Computed values

1. K3TaSeTe3 in #160, uniaxial strain ∥ [1-100]: +2.4%, transverse dimensions constant: DFT-PBEsol (remark: without LO-TO splitting) top zone-centre optical mode 279 cm^-1
2. V4C3O in Cmmm: GFN1-xTB (tight binding) (remark: without LO-TO splitting) top zone-centre optical mode 512 cm^-1
3. Ga2SiSe in I-42d: DFT-r2SCAN (remark: without LO-TO splitting) top zone-centre optical mode 411 cm^-1
4. LaPtSbO6 in #149, (0001) biaxial strain, ε = +0.8%: DFT-r2SCAN (remark: without LO-TO splitting) top zone-centre optical mode 674 cm^-1
5. vanadium dioxide(R): SevenNet-l3i5 (machine-learned potential) (remark: doubtful: it relaxed to a cell whose proportions differ from the given one's by over 8%; without LO-TO splitting) top zone-centre optical mode 707 cm^-1; vs observed: VO2 (low-temperature phase, P21/c): highest zone-centre phonon = 710 cm⁻¹ (infrared-active, E perpendicular to a_m, infrared spectroscopy)
6. HfPdGe in #216: rSCAN (remark: without LO-TO splitting) top zone-centre optical mode 204 cm^-1
7. SrCu4Sb2 in #166, in the unit cell of SrCu4As2: DFT-PBEsol (remark: without LO-TO splitting) top zone-centre optical mode 250 cm^-1
8. YAgGa in #194: DFT-PBEsol (remark: without LO-TO splitting) top zone-centre optical mode 198 cm^-1
9. LiGaS2 in I-42d: DFT-r2SCAN (remark: without LO-TO splitting) top zone-centre optical mode 380 cm^-1
10. ordered Mg0.25Hg0.75Se0.25Te0.75 in #160, (0001) biaxial strain, ε = +1.6%: PET-OMat-S (machine-learned potential) (remark: without LO-TO splitting) top zone-centre optical mode 243 cm^-1
11. RbMgBi in #129, (110) biaxial strain, ε = -0.75%: B1WC (remark: without LO-TO splitting) top zone-centre optical mode 250 cm^-1
12. LaSr4 in #166: PET-OMAD-S (machine-learned potential) (remark: without LO-TO splitting) top zone-centre optical mode 114 cm^-1
13. SrPbCl4 in P4/mmm, on the lattice of BaPbCl4: DFT-r2SCAN (remark: without LO-TO splitting) top zone-centre optical mode 189 cm^-1
14. ordered Ta1.5Nb2.5Au in #38, at 8 gigapascals: PET-MAD-S 1.6 (machine-learned potential) (remark: without LO-TO splitting) top zone-centre optical mode 219 cm^-1
15. YCo2Zn in #160: DFT-HSE06 (remark: doubtful; without LO-TO splitting) top zone-centre optical mode 262 cm^-1
16. Ca4Bi6O13 in #38, at 20 gigapascals: MACE-MPA-0+D3(BJ) (machine-learned potential) (remark: without LO-TO splitting) top zone-centre optical mode 790 cm^-1
17. CaLaNiCu in #38, uniaxial strain ∥ [001]: -4.5%: PET-OMAD-S (machine-learned potential) (remark: doubtful: it relaxed to a cell whose proportions differ from the given one's by over 8%; without LO-TO splitting) top zone-centre optical mode 199 cm^-1
18. ScZn2 in #191: DFT (LDA) (remark: without LO-TO splitting) top zone-centre optical mode 236 cm^-1
19. Lu2HfN3 in #164: DFT-HSE06 (remark: without LO-TO splitting) top zone-centre optical mode 536 cm^-1
20. Zr5VC2N4 in P-6m2: PET-OMAD-S (machine-learned potential) (remark: without LO-TO splitting) top zone-centre optical mode 685 cm^-1
21. Cu2CdCl4 in P-42m: r²SCAN+D3(BJ) (remark: without LO-TO splitting) top zone-centre optical mode 278 cm^-1
22. Zn4Si in #87: HISS (remark: without LO-TO splitting) top zone-centre optical mode 184 cm^-1
23. B5N4P in I-4, +0.8% uniaxial strain along [001]: DFT-r2SCAN (remark: without LO-TO splitting) top zone-centre optical mode 1070 cm^-1
24. MgCdZn5S7 in #160: DFT-PBEsol (remark: without LO-TO splitting) top zone-centre optical mode 402 cm^-1
25. CaAuAs in #187, uniaxial strain ∥ [1-100]: +4.5%, transverse dimensions constant: optPBE-vdW (remark: without LO-TO splitting) top zone-centre optical mode 148 cm^-1
26. SrMgBeN2 in #107: DFT-r2SCAN (remark: without LO-TO splitting) top zone-centre optical mode 1259 cm^-1
27. RbNa2Bi in #225: DFT-PBEsol (remark: without LO-TO splitting) top zone-centre optical mode 128 cm^-1
28. Sr4SnPbO8 in #12: DFT-PBEsol (remark: without LO-TO splitting) top zone-centre optical mode 676 cm^-1
29. Ti4GaSn in #187: DFT-PBEsol (remark: without LO-TO splitting) top zone-centre optical mode 314 cm^-1
30. HgGeS in #156, (0001) biaxial strain, ε = -1.2%: DFT (LDA) (remark: doubtful: it relaxed to a cell whose proportions differ from the given one's by over 8%; without LO-TO splitting) top zone-centre optical mode 369 cm^-1
31. infinite-layer CaCuO2: DFT (LDA) (remark: without LO-TO splitting) top zone-centre optical mode 632 cm^-1; vs observed: CaCuO2 (infinite-layer, P4/mmm): highest zone-centre phonon = 573 cm⁻¹ (film, 300 K, infrared reflectivity)
32. Y6C2NO3 in #12, at 4 gigapascals: SevenNet-0 (machine-learned potential) (remark: without LO-TO splitting) top zone-centre optical mode 489 cm^-1